Computed values

formula  space group  system  theory  remark  result  measured
Si₂CO₆  C2  +1% uniaxial strain along [010]  HSE06@PBE  -  calculated band gap 8.03 eV  -
3C-SiC  F-43m  -  PBE+rVV10L  -  calculated band gap 1.33 eV  band gap 2.36 eV (3C, 298 K)
orthorhombic MgSiN2  Pna21  -  HSE06@PBE  -  calculated band gap 5.50 eV  band gap 5.6 eV (wurtzite-type superstructure, orthorhombic, powder, X-ray absorption and emission spectroscopy)
Pb6W2O10Br3Cl  Amm2  -  PBE  -  volume 20.1 Å³ per atom  -
Si2CN4  Aea2  +1.2% biaxial strain in the (001) plane  HSE06@PBE  -  calculated smallest direct gap 5.786 eV  -
MgZnF4  P-421m  +1% biaxial strain in the (001) plane  PET-OMat-S (machine-learned potential)  -  energy relative to the unstrained cell 1.034 meV/atom; mean in-plane stress, positive in tension 1.385 GPa  -
Hf₃Zr₂CN₄  R3m  on the lattice of Hf3Ti2CN4  TPSS  doubtful  density of states within about 0.2 eV of the Fermi level 0.287 states/eV per atom  -
Ba2Cu2PSb  P-6m2  -  PBE+D4  -  calculated band gap 0.00 eV  -
HfWS₈  P422  -  PBE  without LO-TO splitting  highest zone-center phonon frequency 374 cm⁻¹  -
Ta₄Ge₃C  P-43m  -  PBE  doubtful: it includes the strain energy of another functional's geometry  formation energy 0.70 eV per atom  -
ordered Cd₀.₂Zn₀.₈Te  I-4m2  at 6 GPa  PBEsol  -  calculated smallest direct gap 1.473 eV  -
Ir₂PtNiSi₄  Pm  -1.2% uniaxial strain along [100]  PET-OMat-S (machine-learned potential)  -  volume 14.2 Å³ per atom  -
Zr₂Zn  I4/mmm  -  MACE-MPA-0 (machine-learned potential)  -  volume 20.4 Å³ per atom  -
MnFe₃  P4/mmm  -  PBEsol  -  net magnetic moment 1.79 μB per atom  -
rutile-type CaBr₂  -  +2% uniaxial strain along [110]  PBEsol  -  mean transverse strain -0.378 %  -
cubic GaAs  -  +0.8% uniaxial strain along [110]  SevenNet-0 (machine-learned potential)  without LO-TO splitting  highest zone-center phonon frequency 217 cm⁻¹  unstrained GaAs (F-43m): highest zone-centre phonon 269 cm⁻¹ (far-infrared ellipsometry)